compound; symmetry; case; functional; remark; net moment [μB/atom]; experiment
PdNi3; C2/m; -; revPBE; -; 0.6; Ni0.75Pd0.25 (alloy, Fm-3m): saturation moment per atom = 0.59 μB
KMnP; P4/nmm; +1.5% biaxial strain in the (001) plane; GGA-PBE; not the ground state; 0.5; -
La2CoNbS6; P4/mmm; -; GGA-PBE; doubtful; 0.0; -
CrFePt2; P4/mmm; -; r²SCAN; -; 0.0; -
Zn4VN4; P-43m; -; HSEsol; -; 0.1; -
ZrTiFe2H2; Amm2; -; GGA-PBE; -; 0.1; -
Hf2VSnSe8; P-3m1; -; r²SCAN; -; 0.1; -
WCo; Pm-3m; on the lattice of TaCo; GGA-PBEsol; -; 0.0; -
rhombohedral FeF3; -; -; GGA-PBE; not the ground state; 1.2; -
MoAl4; Immm; -; GGA-PBEsol; -; 0.1; -
Ca3MnGe2O8; C2/c; -; r²SCAN; -; 0.4; -
La2FeO4; Fmmm; -; GGA-PBEsol; not the ground state; 0.0; -
Sr2CuFe2O5; Immm; -; PBE+U; -; 0.0; -
Cd5MnS5Se; P3m1; at 0.5 GPa; PBEsol0; -; 0.4; -
Co3TeO6; R3; -; GGA-PBEsol; not the ground state; 0.9; -
Ni2MgGe; Fm-3m; on the lattice of Ni2MgSn; LDA; -; 0.0; -
CdCl2-type MnCl2; -; -; r²SCAN; not the ground state; 1.7; -
Ir3Co7; P3m1; at 10 GPa; LDA; -; 1.1; -
Bi3NiO6; P31c; -; PBE+U; -; 0.3; -
VS2; -; 2D form, on the lattice of WS2; GGA-PBEsol; -; 0.3; -
Sr2RuNbO6; P4/mmm; -; r²SCAN; -; 0.1; -
FePt; R-3m; -; MS2; -; 1.6; FePt (P4/mmm): saturation moment per atom = 1.7 μB (magnetization)
Ru2AlO4; Fd-3m; on the lattice of Fe2AlO4; GGA-PBEsol; -; 0.1; -
LuFe6Ge3Si3; P-6m2; spins ferromagnetic; AM05; -; 0.5; -